DFT results

crystal & space group & case & method & remark & atomic volume [Å^3/atom] & experimental value \\
\hline
IrSi & P4/nmm, No. 129 & - & DFT-LDA & - & 13 & IrSi (Pnma): volume = 13.99 Å³/atom (diffraction) \\
LiNb$_3$O$_8$ & Cm, No. 8 & at 8 GPa & r2SCAN meta-GGA & - & 13 & LiNb3O8 (P21/c) at ambient pressure: volume = 11.39 Å³/atom (diffraction) \\
InBi & P4/nmm & - & DFT (PBEsol) & - & 29 & volume = 29.88 Å³/atom (diffraction) \\
Al$_3$BP$_4$ & R3m, No. 160 & - & DFT (PBEsol) & - & 18 & - \\
AlCsSe$_3$ & Cc, No. 9 & - & DFT (PBEsol) & - & 32 & - \\
B11 TiAg & P4/nmm & - & optB88-vdW & - & 17 & TiAg (P4/mmm): volume = 17.17 Å³/atom (diffraction) \\
Al$_3$GaHg$_2$Se$_4$ & Cm, No. 8 & - & r2SCAN meta-GGA & - & 28 & - \\
SSe$_2$Te$_3$Zr$_3$ & P1, No. 1 & - & rVV10 & - & 29 & - \\
Al$_2$GaP$_2$Sb & I$\bar{4}$m2, No. 119 & - & vdW-DF-cx & - & 24 & - \\
Cu$_2$Ta$_3$ & I4/mmm, No. 139 & at 4 GPa & r2SCAN meta-GGA & - & 15 & - \\
TaMo3Se7Te & P3m1 & at 1.5 GPa & rVV10 & - & 22 & - \\
AlO$_4$Ta & F$\bar{4}$3m, No. 216 & - & r2SCAN meta-GGA & - & 24 & AlO4Ta (C2/m): volume = 11.73 Å³/atom (diffraction) \\
Sb$_2$Zn & Pna2$_1$, No. 33 & - & r2SCAN+rVV10 & - & 31 & - \\
SrPdMnSi2 & F222 & - & HSE06 hybrid DFT & doubtful & 19 & - \\
LaNiP$_2$Ru & I$\bar{4}$m2, No. 119 & - & MACE-MPA-0 (machine-learned potential) & - & 17 & - \\
L12 ZrPt3 & Pm-3m & -1.5% biaxial strain in the (001) plane & MS-B86bl & - & 16 & unstrained ZrPt3 (Pm-3m): volume = 15.88 Å³/atom (diffraction) \\
F$_6$InY & Fm$\bar{3}$m, No. 225 & - & r2SCAN meta-GGA & - & 19 & - \\
Bi$_4$CdGe$_2$Zn & I$\bar{4}$, No. 82 & - & DFT (PBEsol) & - & 33 & - \\
LiNbO3-type O$_3$SnZn & R3c, No. 161 & +1.5% uniaxial strain along [1-100] & PET-MAD-S 1.6 (machine-learned potential) & - & 11 & - \\
C5Sn3 & R3m & - & N12 & - & 14 & - \\
AgCo$_2$Ti$_2$ & Immm, No. 71 & - & r2SCAN+rVV10 & - & 14 & - \\
AlAs & P4$_2$/mnm, No. 136 & -3.6% uniaxial strain along [110] & DFT (PBEsol) & - & 24 & unstrained AlAs (F-43m): volume = 22.67 Å³/atom (diffraction) \\
AlCu$_4$Y & F$\bar{4}$3m, No. 216 & - & DFT-LDA & - & 14 & - \\
Cu$_3$VY$_2$ & R$\bar{3}$m, No. 166 & - & HSE06 hybrid DFT & - & 19 & - \\
CaZn2As2 & P-3m1 & -2% biaxial strain in the (0001) plane & DFT (PBEsol) & - & 20 & unstrained CaZn2As2 (P-3m1): volume = 21.03 Å³/atom (diffraction) \\
LiNaO$_2$Zn & P3m1, No. 156 & - & SCAN+rVV10 & - & 11 & - \\
ordered CdSe$_{0.6}$Te$_{0.4}$ & R3m, No. 160 & -0.75% uniaxial strain along [0001] & HSE06 hybrid DFT & - & 31 & - \\
K3CuC4N4 & R3c & - & r2SCAN+D3(BJ)-ATM & - & 19 & - \\
ordered In$_{0.8}$Al$_{0.2}$N & R3m, No. 160 & - & GFN1-xTB (tight binding) & - & 16 & - \\
anti-CdI2-type OTi$_2$ & - & - & vdW-DF2 & - & 13 & - \\
Ga$_5$N$_6$Sc & P3m1, No. 156 & - & PET-MAD-S 1.6 (machine-learned potential) & - & 12 & - \\
K2AlF5 & P4/mmm & - & DFT (PBEsol) & - & 16 & volume = 16.45 Å³/atom (diffraction) \\